| Compound | Symmetry | System | Theory | Remark | Result | expt. |
|---|---|---|---|---|---|---|
| Ca-Cu-Al compound CaCu2Al | R-3m | - | r2SCAN | - | mean atomic volume 19.3 Å^3/atom | - |
| sphalerite (zinc sulfide) | - | +0.5% (111) biaxial strain | MS-PBEl | - | calculated VBM–CBM gap 2.43 eV | unstrained ZnS (cubic, F-43m): band gap = 3.8 eV (single crystal) |
| Li2ScTlS2Se2 | P1 | -2.25% uniaxial strain along [010] | PBEsol | - | elastic strain energy 0.601 meV per atom; uniaxial stress σ (positive in tension) -0.331 GPa | - |
| ordered Ga0.25Al0.75N | P-43m | - | PBEsol on HSE06 bands + spin-orbit coupling | - | orientation-averaged electron mobility at 300 K 468.9 cm²/Vs; average electron mobility in the strained plane at 300 K 468.9 cm²/Vs; cross-plane electron mobility (normal to the strained plane, 300 K) 468.9 cm²/Vs; orientation-averaged mobility of holes at 300 K 30.56 cm²/Vs; in-plane averaged hole mobility μh (strained plane, T = 300 K) 30.56 cm²/Vs; p-type carrier mobility at 300 K, perpendicular to the plane of applied strain 30.56 cm²/Vs | Ga0.25Al0.75N (alloy, P63mc): electron mobility = 26 cm²/(V s) (film, doped, 5.6e+18 carriers per cm³, 295 K, Hall mobility, Hall effect) |
| ZnSiAsP | I212121 | - | WC | - | E_mix (ref. ZnSiP2 and ZnSiAs2, both I-42d) 7.803 meV per atom | - |
| Li2Zn2AsP | Cm | +2.4% uniaxial strain along [100], other dimensions held | EV93 | - | calculated VBM–CBM gap 1.27 eV | - |
| Sn7S2Se2Te3 | C2/m | - | r2SCAN0 | doubtful: the k-mesh, or the interpolation on it, may be too coarse | calculated direct band gap 0.595 eV | - |
| In5N2P2Sb | R3m | - | HSE06 | - | calculated VBM–CBM gap 0.00 eV | - |
| ordered In0.25Al0.75Sb | Pmm2 | - | HISS | - | mean atomic volume 30.2 Å^3/atom | - |
| rutile iridium oxide | - | uniaxial strain ε = +1% along [110] | r2SCAN | - | DOS near EF (about ±0.2 eV) 0.485 states/eV per atom; direction-averaged Drude plasma frequency 3.866 eV; orientation-averaged ρλ product 12.11 10⁻¹⁶ Ω m²; elastic strain energy 1.531 meV per atom; uniaxial stress σ (positive in tension) 4.515 GPa | - |
| CuSnBi | F-43m | at 1.5 GPa | r2SCAN | - | mean atomic volume 23.7 Å^3/atom | - |
| Sr-Zn-Pt-Sn compound SrZnPt2Sn | I-4m2 | - | PBEsol | - | DOS near EF (about ±0.2 eV) 0.448 states/eV per atom; G_Hill 23.20 GPa; Hill-averaged Young's modulus 64.60 GPa; c11 114.9 GPa; c12 79.00 GPa; c13 95.40 GPa | - |